When the hafnium tungsten molybdenum nitride HfWMo2N4 (space group P3m1, trigonal) (under 5 GPa) is calculated with r2SCAN, the unit cell dimension a is 2.877 Å, the unit cell dimension c is 11.48 Å, the crystallographic density Dx is 12.32 g/cm³, the nearest-neighbor distance averaged over all atoms is 2.181 Å, the shortest W–X distance (X in the first shell) is 2.175 Å and the longest center-to-vertex distance in the W coordination polyhedron is 2.183 Å. When the copper oxide Cu2O (space group Pn-3m, cubic) is calculated with LDA, the G_Hill is 3.36 GPa, the VRH Young's modulus is 10.01 GPa, the elastic constant C11 is 157.6 GPa, the elastic constant C12 is 142.3 GPa and the elastic constant C44 is 1.80 GPa. As measured, it has a shear modulus of 10.35 GPa (cuprite), a Young's modulus of 30.12 GPa (cuprite), a C11 of 126.1 GPa (cuprite, 293 K), a C12 of 105 GPa and a C44 of 13.6 GPa (cuprite, 293 K). We ran PBEsol on ordered Sr0.5Ca0.5SnO3 (space group P4/mmm, tetragonal) and found that its effective mass of electrons is 0.21 m₀. When the titanium niobium silicide TiNbSi4 (space group F222, orthorhombic) (ε = +1.6% along [100], all other strain components zero) is calculated with SevenNet-l3i5 (machine-learned potential), the strain energy is 2.698 meV/atom and the σ (uniaxial, tension positive) is 3.643 GPa. We ran PBEsol on L12 Ag3In and found that its V/N is 17.7 A^3/atom. In the lab, it shows a volume of 17.79 Å³/atom (diffraction). When ordered Ga0.5Al0.5Sb (space group Cm, monoclinic) (+1.6% axial strain in the [001] direction) is calculated with r²SCAN+rVV10, the effective mass of electrons is 0.12 m₀. We ran HSEsol on ordered Sc0.5In0.5N (space group C2/m, monoclinic) and found that its calculated minimum direct energy gap is 2.537 eV. When Sn4S7Se (space group Pm) is calculated with PBE+D3(BJ), the E_f is -0.51 eV/atom. We ran PBEsol on wurtzite InP (space group P63mc, hexagonal) and found that its elastic constant C33 is 130.1 GPa, its elastic constant C44 is 26.49 GPa, its Poisson's ratio (Voigt–Reuss–Hill average) is 0.293, its empirically estimated Vickers hardness is 4.823 GPa, its longitudinal sound velocity vl (polycrystalline) is 4.785 km/s and its transverse sound velocity vt of the polycrystalline aggregate is 2.588 km/s. Measurements on InP (F-43m) find a Poisson's ratio of 0.36 and a Knoop hardness of 4.51 GPa. Measurements on InP (zincblende, F-43m) find a longitudinal speed of sound of 5.13 km/s (300 K) and a transverse speed of sound of 3.103 km/s (300 K, one of two shear modes). We ran r²SCAN+rVV10 on the iron cobalt silicide FeCo2Si6 (space group P-3m1, trigonal) (+2% axial strain in the [0001] direction) and found that its near-Fermi-level density of states (DOS, window half-width ≈ 0.2 eV) is 0.499 states/eV per atom. We ran r2SCAN on the molybdenum hafnium nitride MoHf3N4 (space group R-3m, rhombohedral) (under 1.5 GPa) and found that its V/N is 11.2 A^3/atom. We ran PBE on intermetallic AlCo3 (space group P-6m2, hexagonal) and found that its intraband plasma energy for polarisation parallel to the c axis is 4.495 eV, its direction-averaged ρλ is 9.635 10⁻¹⁶ Ω m², its in-plane ρλ product is 7.949 10⁻¹⁶ Ω m² and its out-of-plane (c-axis) ρλ product is 16.73 10⁻¹⁶ Ω m². When ordered Cd0.5Hg0.5S (space group P3m1, trigonal) (+1% axial strain in the [11-20] direction) is calculated with Stillinger-Weber (force field), the strain energy is 0.662 meV/atom and the σ (uniaxial, tension positive) is 0.851 GPa. When Ga2AlSbAs2 (space group Cm, monoclinic) (biaxially strained by +2% in the (001) plane, cell otherwise fixed) is calculated with SCAN, the effective mass of electrons is 0.04 m₀. When CdO (space group Fm-3m) (at 4 GPa) is calculated with PBE, the near-Fermi-level density of states (DOS, window half-width ≈ 0.2 eV) is 0.040 states/eV per atom. When a sheet of VS2 is calculated with LDA, the E_vac − EF is 5.67 eV.